When Sr3Fe3Si2SbO14 [P321] is calculated with r²SCAN (remark: not the ground state), the largest spin moment on one atom is 3.897 μB. In the lab, it shows an ordered moment of 4.31 μB (for Fe, 1.8 K, neutron powder diffraction).
We ran HSE on Co3Pt2Ni4 [C2/m] (remark: doubtful: the cells may be in different spin or electronic states, so their differences needn't come from the stated change) and found that its net moment is 1.13 μB/atom.